| Formula | Space group | System | Theory | Remark | Result | experiment |
|---|---|---|---|---|---|---|
| chalcopyrite In0.5Ga0.5P | I-42d | under biaxial strain of -1.5% in the (001) plane | GFN1-xTB (tight binding) | - | energy relative to the unstrained cell 3.424 meV/atom; mean in-plane stress, positive in tension -1.549 GPa | - |
| TiInN2 | P4/mmm | fixed HfTiN2 cell | DFT-r2SCAN | - | elastic constant C13 197.4 GPa; elastic constant C33 481.8 GPa; elastic constant C44 124.4 GPa; Poisson's ratio (Hill average) 0.289; longitudinal speed of sound in a polycrystal 7.904 km/s; transverse speed of sound in a polycrystal 4.304 km/s | - |
| MoFe2B4 | Immm | uniaxial strain ε = +1.5% along [001] | MACE-MPA-0 (machine-learned potential) | - | energy relative to the unstrained cell 2.586 meV/atom; uniaxial stress, positive in tension 6.550 GPa | - |
| CoCu3Al5 | P2/m | under 4 GPa pressure | PW91 | - | computed band gap 0.00 eV | - |
| La4C2N5 | C2/m | - | DFT-PBEsol | - | density of states within about 0.4 eV of the Fermi level 0.254 states/eV per atom | - |
| Ga5AlN6 | Pm | - | PET-OMat-S (machine-learned potential) | without LO-TO splitting | highest zone-center phonon 710 cm⁻¹ | - |
| Si3C | R3m | -4.5% uniaxial strain along [1-100], other dimensions held | DFT-PBE | - | mean distance to the nearest neighbour 2.000 Å; shortest distance from Si to its first shell of neighbours 1.898 Å; longest distance from Si to its first shell of neighbours 2.323 Å | - |
| hafnium orthosilicate | F-43m | [111] axis strained by -3.6%, remaining dimensions unchanged | HSE06@PBE | - | computed smallest direct gap 6.418 eV | - |
| Hf2CTe2 | I4/mmm | - | DFT-PBE | doubtful: it includes the strain energy of another functional's geometry | formation energy -0.52 eV per atom | - |
| BiNbO4 | Cmmm | - | DFT-PBEsol | - | formation energy -2.03 eV per atom | - |
| Co3Ag | P-6m2 | - | EAM (force field) | - | bulk modulus 155 GPa | - |
| anatase hafnia | - | under biaxial strain of -1% in the (001) plane | vdW-DF | - | volume 14.5 Å³ per atom | unstrained HfO2 (P21/c): volume = 11.53 Å³/atom (diffraction) |